Crystal & Symmetry & Case & Functional & Remark & Result & expt. \\
\hline
B2 cobalt aluminide & - & +0.5% biaxial strain in the (001) plane & CHGNet 0.3.0 (machine-learned potential) & without LO-TO splitting & highest Γ-point phonon frequency 212 cm^-1 & - \\
trigonal MgZn$_3$S$_3$Te & P3m1 & +1.5% uniaxial strain along [11-20] & PBE+D3(BJ) & - & calculated energy gap 0.35 eV & - \\
rhombohedral Li$_2$Zn$_2$PAs & R3m & +3.6% biaxial strain in the (0001) plane, other dimensions held & PBE+D4 & - & calculated E$_g$^dir 0.590 eV & - \\
fluorite-type lutetium dihydride & Fm-3m & +0.5% biaxial strain in the (111) plane & r²SCAN & without LO-TO splitting & highest Γ-point phonon frequency 1220 cm^-1 & unstrained LuH2 (Fm-3m): highest zone-centre phonon 1200 cm⁻¹ (powder, Raman spectroscopy) \\
monoclinic B$_2$Al$_2$N$_3$P & Pm & - & WC & doubtful: it includes the strain energy of another functional's geometry & E$_{form}$ -0.84 eV per atom & - \\
rhombohedral Al$_2$O$_3$ (aluminum oxide) & R-3 & - & CHGNet 0.3.0 (machine-learned potential) & - & Debye characteristic temperature from elastic data 811.7 K & Al2O3 (corundum, R-3c): Debye temperature 1026 K (298 K, from elastic constants, from room-temperature elastic data) \\
Mo3InTe3 & P63/m & - & PET-OMAD-S (machine-learned potential) & - & E$_{form}$ -0.21 eV per atom & - \\
trigonal ZrMoCN & P3m1 & +4.5% shear strain between [0001] and [11-20] & GGA-PBEsol & - & electronic density of states near the Fermi level (within about 0.2 eV) 0.695 states/eV per atom; average v$_F$ 3.215 10⁵ m/s; strain energy per atom 12.21 meV/atom; shear stress τ 7.459 GPa & - \\
rhombohedral MnWF$_6$ & R-3 & -1.6% biaxial strain in the (0001) plane & PW91 & - & magnetic moment 0.38 Bohr magnetons per atom & - \\
rhombohedral MgCdSn$_2$O$_6$ & R3 & - & SevenNet-l3i5+D3(BJ) (machine-learned potential) & without LO-TO splitting & highest Γ-point phonon frequency 615 cm^-1 & - \\
cubic Ta$_3$Fe$_3$C & Fd-3m & - & GGA-PBE & - & volume 13.2 Å³ per atom & - \\
rhombohedral Rb$_2$Sn$_2$O$_3$ & R-3m & +1% biaxial strain in the (0001) plane, other dimensions held & HSE06@PBE & - & calculated energy gap 1.93 eV & - \\
hexagonal ScAuSi & P-6m2 & - & WC & doubtful: the average over energy may be far from the value at the Fermi level itself, and can even change the other way & electronic density of states near the Fermi level (within about 0.2 eV) 0.389 states/eV per atom & - \\
trigonal AuInAsCl & P3m1 & - & r²SCAN & doubtful & average v$_F$ 4.286 10⁵ m/s & - \\
orthorhombic Ca$_2$Zr$_2$SSe$_5$ & Amm2 & - & GGA-PBE & - & density ρ 3.990 g/cm^3; average nearest-neighbor distance 2.681 Å; unit-cell parameter a 6.355 Å; lattice constant b 6.977 Å; cell parameter along the c axis 12.94 Å; mean distance between the calcium site and the 12 closest atoms 3.637 Å & - \\
rhombohedral Mg$_2$PI & R3m & - & PBE+D3(BJ) & without LO-TO splitting & highest Γ-point phonon frequency 412 cm^-1 & - \\